DFT results

hexagonal AlGa2Y6(10-10) in P-62m, d_slab = 6.7 Å by HSE12s => calculated electronic band gap 0.0 eV
monoclinic ZnPtSr2(010) in P2_1/m, d_slab = 8.8 Å by HSE12 => calculated electronic band gap 0.0 eV
orthorhombic Ni14MoV in Imm2 by HSE03 => calculated electronic band gap 0.0 eV
trigonal Nb2Se3 in P3m1, 2D form, thickness of 3 layers by HISS => calculated electronic band gap 0.0 eV; vs measured: bulk Nb2Se3 (P21/m): band gap 0 eV (a metal, no gap)
tetragonal NiNb2 in I4/mcm by HSEsol => calculated electronic band gap 0.0 eV
rhombohedral HfBaS3 in R-3c by HSE06 => calculated electronic band gap 2.0 eV
cubic TaO(110) in Pm-3m, d_slab = 9.9 Å by HISS => calculated electronic band gap 0.0 eV
tetragonal HgLiFrSe2 in I-4m2 by GGA-PBEsol => calculated electronic band gap 0.8 eV